DFT results

Calculations on α-GeTe (at a pressure of 2 GPa) with PBE0 yield a computed direct gap E_g,dir of 1.451 eV.

Calculations on InGa2AlO6 (space group R-3) (at 2.5 GPa) with mBJ yield a computed direct gap E_g,dir of 4.992 eV.

With PBEsol, we obtain for Al4P3Sb (space group I-42m) a computed direct gap E_g,dir of 1.071 eV.

With HSE06, we obtain for tetragonal AuPO4 (space group #82) a computed direct gap E_g,dir of 3.684 eV.

Calculations on tetragonal MgCN2 (space group #122) with HSE06 yield a computed direct gap E_g,dir of 5.697 eV.

With PBE0+SOC, we obtain for Mg2Zn2S3Te (space group Amm2) a computed direct gap E_g,dir of 2.577 eV, a G_Hill of 23.49 GPa, a VRH-averaged elastic modulus E of 62.05 GPa, an isotropic Poisson ratio (VRH) of 0.321, a polycrystalline longitudinal elastic wave velocity v_l of 5.008 km/s and a polycrystalline transverse sound velocity of 2.571 km/s.

With HSE06, we obtain for orthorhombic Ge2Si5C (space group #25) (remark: doubtful) a computed direct gap E_g,dir of 0.312 eV.

Calculations on tetragonal Sc2GaN3 (space group #139) (+2% (001) biaxial strain) with HSE06 yield a computed direct gap E_g,dir of 1.608 eV, a strain-induced change in total energy of 9.124 meV atom⁻¹ and an average in-plane stress (σ_xx + σ_yy)/2 (tensile > 0) of 6.552 GPa.

With GFN1-xTB (tight binding), we obtain for zinc-blende BP (-3.6% (111) biaxial strain) a computed direct gap E_g,dir of 2.392 eV. Experimentally, BP (F-43m) has a smallest direct gap of 4.25 eV (film, photo- and electroreflectance).

With HSE06, we obtain for rhombohedral LaNaS2 (space group #160) (with the lattice vectors of LaInS2) a computed direct gap E_g,dir of 3.980 eV.

With B3LYP, we obtain for tetragonal Rb2CaCl2I2 (space group #139) (at a pressure of 3 GPa) a computed direct gap E_g,dir of 5.779 eV.

With GW (G0W0 from PBEsol), we obtain for monoclinic PbSi4O9 (space group #5) a computed direct gap E_g,dir of 5.160 eV.

With HSE06, we obtain for trigonal RbIrTe2 (space group #164) a computed direct gap E_g,dir of 1.916 eV and a hole effective mass (harmonic mean over directions) of 0.697 m_e.

Calculations on ZnV2O6 (space group C2) with HSE06 yield a computed direct gap E_g,dir of 4.198 eV. In the lab, ZnV2O6 (C2/m) shows a smallest direct gap of 2.6 eV (powder, diffuse reflectance).

With vdW-DF-cx, we obtain for rhombohedral ordered Sc0.5In0.5N (space group #160) a computed direct gap E_g,dir of 1.395 eV.

With M06-SX, we obtain for monoclinic NS (space group #14) (remark: doubtful: a label or description may not fit the structure that was computed) a computed direct gap E_g,dir of 4.173 eV.

With HSE06, we obtain for rhombohedral Ca2AgO6I (space group #146) ([1-100] axis strained by +4.5%, remaining dimensions unchanged) a computed direct gap E_g,dir of 2.935 eV.

Calculations on Ba3Sb2O8 (space group R-3m) (-1.2% biaxial strain in the (0001) plane) with r²SCAN+rVV10 yield a computed direct gap E_g,dir of 3.650 eV.

Calculations on monoclinic Cd2Zr3O8 (space group #12) with HSE06 yield a computed direct gap E_g,dir of 4.957 eV.

Calculations on triclinic Au2HPS4 (space group #1) (with the lattice vectors of Ag2HPS4) with LDA yield a computed direct gap E_g,dir of 1.229 eV.

Calculations on monoclinic ordered In0.5Al0.5Te (space group #12) with TPSS yield a computed direct gap E_g,dir of 1.249 eV.

With LDA, we obtain for zinc-blende ZnO (uniaxial strain ε = -2.4% along [001]) a computed direct gap E_g,dir of 0.649 eV. In the lab, unstrained ZnO (zinc blende, F-43m) shows a band gap of 3.27 eV.

With HISS, we obtain for tetragonal NaBHfO4 (space group #82) a computed direct gap E_g,dir of 6.789 eV, a hole effective mass (harmonic mean over directions) of 3.012 m_e, a G_Hill of 32.70 GPa, a VRH-averaged elastic modulus E of 82.78 GPa, a C11 of 114.6 GPa and a C12 of 31.51 GPa.

Calculations on Al4PAs2Sb (space group R3m) (+1% uniaxial strain along [0001]) with PBE0 yield a computed direct gap E_g,dir of 2.050 eV.

With HSE06, we obtain for chalcopyrite CuAlS2 ([001] axis strained by +3%, remaining dimensions unchanged) a computed direct gap E_g,dir of 3.021 eV. Experimentally, unstrained CuAlS2 (chalcopyrite, I-42d) has a band gap of 3.5 eV (direct).

With HSE12, we obtain for trigonal Sr2CdO3 (space group #164) a computed direct gap E_g,dir of 4.243 eV.

With LDA, we obtain for monoclinic YClBr2 (space group #12) a computed direct gap E_g,dir of 3.605 eV.

Calculations on monoclinic InGaB3P5 (space group #8) with HSE06 yield a computed direct gap E_g,dir of 1.076 eV and a hole effective mass (harmonic mean over directions) of 0.335 m_e.

With HISS, we obtain for AgGaSiSe4 (space group I-4) a computed direct gap E_g,dir of 3.255 eV.

With r²SCAN+D3(BJ), we obtain for monoclinic Hf2GeS4Se2 (space group #8) (uniaxial strain ε = -1.5% along [010]) a computed direct gap E_g,dir of 0.801 eV.

Calculations on Cs5AgCl4 (space group I4/mmm) with GW (G0W0 from r²SCAN) yield a computed direct gap E_g,dir of 3.452 eV.

Calculations on tetragonal BeAg2SnS4 (space group #121) with WC yield a computed direct gap E_g,dir of 0.390 eV.